According to rev-vdW-DF2, Sn4Ge4Se7S (P1, no. 1) has a ΔE_f of -0.4 eV per atom.
At the HISS level, CoMnS3 (P21/m, no. 11) shows a total magnetic moment per atom of 0.8 μ_B/atom.
According to AM05, CsO3Cl (R3m, no. 160) has a V/N of 20 Å³/atom. As measured, CsO3Cl (R3m) has a volume of 19.67 Å³/atom (298 K, diffraction).
According to r²SCAN, the V7Co6(10-11) surface (R-3m, no. 166) (8.0 Å film) has a mean nearest-neighbour (NN) spacing of 2.352 angstrom, a slab thickness d between the centres of the outermost atoms of 7.262 angstrom and a shortest interatomic distance of 2.282 angstrom.